AgPb intermetallic [Pm-3m] by r²SCAN → electronic density of states near the Fermi level (within about 0.2 eV) 0.334 states/eV per atom, mean magnitude of the group velocity on the Fermi surface 11.74 10⁵ m/s
RhCoAl2 intermetallic [P4/mmm], uniaxial strain ∥ [100]: +1.5% by RPBE → electronic density of states near the Fermi level (within about 0.2 eV) 0.408 states/eV per atom, mean magnitude of the group velocity on the Fermi surface 3.591 10⁵ m/s, strain energy 2.420 meV/atom, uniaxial tensile stress (negative in compression) 3.924 GPa
WC-type VN [P-6m2], +3% uniaxial strain along [1-100] by GGA-PBEsol → atomic volume 8.5 A^3/atom [measured: unstrained VN (Fm-3m): volume = 8.82 Å³/atom (293 K, diffraction)]
LiFeAs2O7 [C2], fixed LiScAs2O7 cell by GGA-PBEsol → magnetization M 0.45 Bohr magnetons per atom
Tl2PbSnIBr5 [Pmmm] by GGA-PBEsol → ρ_calc 5.320 g cm⁻³, nearest-neighbor distance averaged over all atoms 3.089 Å, unit-cell edge length a 5.724 Å, length of lattice vector b 6.000 Å, length of lattice vector c 11.46 Å, average nearest-neighbor distance at the 12-coordinate Tl site 4.117 Å
AgAu5AlSn [R3m] by RPBE → atomic volume 19.4 A^3/atom
AlB2P3 [R32] by PET-OMAD-S (machine-learned potential) → atomic volume 14.6 A^3/atom
tin selenide SnSe2, free-standing 2D crystal by r²SCAN → formation energy per atom -0.42 eV per atom